Calculated properties

| Formula | Space group | Theory | Volume [Å³ per atom] | measured |
|---|---|---|---|---|
| K3Au7 | Cmmm, No. 65 | r²SCAN | 27 | - |
| Ba4Mn3O10 | Cmce, No. 64 | r²SCAN+U | 14 | - |
| UIr2Si2 | I4/mmm, No. 139 | r²SCAN | 17 | UIr2Si2 (P4/nmm): volume 16.25 Å³/atom (diffraction) |
| Pd5Au2 | C2/m | r²SCAN | 16 | - |
| K2SnBi | Pbcm, No. 57 | r²SCAN | 37 | - |
| Sr2O(CN2) | Ibam, No. 72 | rev-vdW-DF2 | 16 | - |
| CdZn4Se4S | Imm2, No. 44 | r²SCAN+rVV10 | 23 | - |
| Na4PbBi3 | Pmma, No. 51 | r²SCAN+rVV10 | 28 | - |
| Bi3Se4Br | C2/m, No. 12 | optB86b-vdW | 29 | - |
| BiScTeO6 | P-31c, No. 163 | r²SCAN | 14 | - |
| HgInAsSe | R3m, No. 160 | r²SCAN+rVV10 | 29 | - |
| BaPr2PdO5 | P4/mbm, No. 127 | r²SCAN | 15 | volume 15.03 Å³/atom (diffraction) |
| GdAlO3 perovskite | Pnma, No. 62 | r²SCAN | 10 | volume 10.38 Å³/atom (295 K, diffraction) |
| Na2WO4 | Fd-3m | r²SCAN+U | 13 | volume 13.59 Å³/atom (298 K, diffraction) |
| LiLa2TaO6 | P21/c | r²SCAN | 13 | - |
| Ra2MnS3 | Pnma, No. 62 | r²SCAN+rVV10 | 29 | - |
| β-MgMoO4 | C2/m | r²SCAN0 | 13 | volume 13.23 Å³/atom (293 K, diffraction) |
| YZr2N2 | Immm, No. 71 | r²SCAN | 16 | - |
| GdV2O4 | Fddd, No. 70 | r²SCAN+U | 12 | - |
| Ga2Te3 | Cc, No. 9 | r²SCAN | 32 | - |
| CaIrSi3 | I4mm, No. 107 | r²SCAN | 17 | - |
| In8Se | I4/mmm, No. 139 | r²SCAN | 26 | - |
| BiTeO4 | Cc, No. 9 | r²SCAN+rVV10 | 14 | - |
| Bi2TeS2 | R3m | r²SCAN+rVV10 | 29 | - |
| Pb2Ti3O8 | Cmc21, No. 36 | r²SCAN | 14 | - |
| Ho3As2S | Immm, No. 71 | r²SCAN | 23 | - |
| Pt3Tl | Pm-3m, No. 221 | r²SCAN | 17 | - |
| Zr3Ag4Zn2 | Cccm | r²SCAN | 18 | - |
| Mg7Pt2Au2 | I4/mmm, No. 139 | r²SCAN | 18 | - |
| Zn2TiO4 | P4322, No. 95 | r²SCAN+rVV10 | 11 | volume 10.81 Å³/atom (diffraction) |
| MgAg6Sn | Pmm2 | r²SCAN | 18 | - |
| LiNbO3-type LiTaO3 | - | HSE | 10 | volume 10.56 Å³/atom (diffraction) |